r2SCAN run on cubic Mo2NbV [F-43m] finished: volume = 15.5 Å³/atom
PBEsol run on perovskite LaLuO3, +2% uniaxial strain along [100], other dimensions held finished: strain energy per atom = 4.682 meV/atom, σ_uniaxial (tensile > 0) = 5.159 GPa
r2SCAN run on monoclinic Ba4Cu2PSb3 [Cm] finished: formation energy = -0.91 eV per atom
MACE-MPA-0 (machine-learned potential) run on trigonal BaCu2LaSn2 [P-3m1] finished: min. optical phonon freq. at Γ (imag. as negative) = 60.51 cm^-1
r2SCAN run on trigonal AuCu [P-3m1] finished: ρ_ph(300 K) in the ab plane = 4.057 micro-ohm cm, phonon contribution to the c-axis resistivity at 300 K = 7.079 micro-ohm cm, electron-phonon coupling strength λ = 0.305, electronic mean free path at T = 300 K = 18.54 nm; vs expt.: AuCu (Fm-3m): resistivity = 14 μΩ cm (atomically disordered)
r2SCAN run on orthorhombic LaMn2P4Rh2Y [C222] finished: formation energy = -1.01 eV per atom
r2SCAN run on trigonal HgTe4Zn3 [P3m1] (remark: doubtful: two programs disagree under PBEsol) finished: isotropic average of the lattice thermal conductivity tensor at 300 K = 2.701 W/mK, κ_L perpendicular to c at 300 K = 3.299 W/mK, lattice thermal conductivity κ_L along c at 300 K = 1.504 W/mK, isotopically pure lattice thermal conductivity κ_pure at 300 K, averaged over x, y and z = 2.761 W/mK
HSE06 run on B8 AlAs (remark: without LO-TO splitting) finished: maximum zone-center phonon frequency (no LO-TO splitting) = 414 cm^-1; vs expt.: AlAs (zinc blende, F-43m): highest zone-centre phonon = 363 cm⁻¹ (Raman)
PBEsol run on tetragonal AlW2 [I4/mcm] finished: density ρ = 14.45 g/cm3, mean distance to the closest neighbouring atom = 2.561 Å, unit cell dimension a = 6.046 Å, c lattice constant = 4.962 Å, mean Al-site bond distance (CN = 10) = 2.577 Å
r2SCAN run on trigonal CdF6NaRb [P312], +4.5% shear strain between [11-20] and [0001] (remark: doubtful: two programs disagree under PBEsol) finished: shortest F–neighbor distance in the first coordination shell = 2.052 Å
TM run on monoclinic AlBi2GaO6 [Cm] (remark: doubtful: the cell isn't fully relaxed) finished: calculated energy gap = 2.01 eV
PBEsol+D3 run on Cd2SnO4 [Pbam] finished: volume = 12.7 Å³/atom; vs expt.: volume = 12.51 Å³/atom (diffraction)
B3LYP run on triclinic Ag8SeTe3 [P1] (remark: doubtful: it includes the strain energy of another functional's geometry) finished: mixing enthalpy with respect to P212121 Ag2Te and P212121 Ag2Se = 2.401 meV/atom
PBEsol run on tetragonal As2In4PSb [I-4] finished: formation energy = -0.15 eV per atom
N12-SX run on SO2 [P1], at 1 GPa finished: calculated lowest direct bandgap = 4.742 eV
LDA run on Mg2ZnAs2 [P3m1], -1.5% biaxial strain in the (0001) plane finished: volume = 19.0 Å³/atom
optB88-vdW run on tetragonal MoWZr [I4mm] finished: density of states within about 0.2 eV of the Fermi energy = 0.658 states/eV per atom, mean carrier speed at the Fermi energy = 5.322 10⁵ m/s
r2SCAN run on orthorhombic Hf3N4Ta [Pmm2], +2.25% uniaxial strain along [100] finished: density of states within about 0.2 eV of the Fermi energy = 0.304 states/eV per atom, strain energy per atom = 8.851 meV/atom, σ_uniaxial (tensile > 0) = 10.84 GPa
optB88-vdW run on tetragonal MoNbTa [I4/mmm] finished: calculated energy gap = 0.00 eV
HSE06 run on tetragonal CHf2N2Zr [I4mm] (remark: doubtful: it includes the strain energy of another functional's geometry) finished: formation energy = -1.60 eV per atom
r2SCAN run on HfTiSnO6 [P312], at 3 GPa finished: calculated lowest direct bandgap = 3.059 eV
PBEsol run on Ru4Al3In9 [P1], +1.2% biaxial strain in the (001) plane finished: volume = 21.0 Å³/atom
AM05 run on trigonal CTi2 [P-3m1] finished: density of states within about 0.2 eV of the Fermi energy = 0.745 states/eV per atom
PBEsol run on V3Cr4W5 [Imm2] finished: volume = 13.6 Å³/atom